Simulation summary

Compound & Space group & Case & experiment & Theory & Volume [Å³/atom] \\
\hline
W5TaNi2 & P-4m2 & - & - & EAM (force field) & 15.6 \\
tetragonal ordered In0.5Ga0.5Te & I4cm, no. 108 & - & - & PET-MAD-S 1.6 (machine-learned potential) & 31.1 \\
SiP & Pnnm & at 8 GPa & SiP (Cmc21) at ambient pressure: volume = 20.64 Å³/atom (293 K, diffraction) & DFT (LDA) & 15.7 \\
orthorhombic SnGe2SiO8 & Cmmm, no. 65 & +1.6% uniaxial strain along [010] & - & DFT-PBEsol & 9.8 \\
tetragonal Zr5Cu3 & P4/mmm, no. 123 & - & - & DFT-r2SCAN & 18.8 \\
orthorhombic MgHgZn3S5 & Imm2, no. 44 & - & - & DFT-r2SCAN & 21.3 \\
orthorhombic EuPtAl2 & Cmcm, no. 63 & - & - & HSEsol & 20.9 \\
antifluorite dimagnesium germanide & Fm-3m, no. 225 & +1% biaxial strain in the (111) plane & - & DFT-r2SCAN & 21.7 \\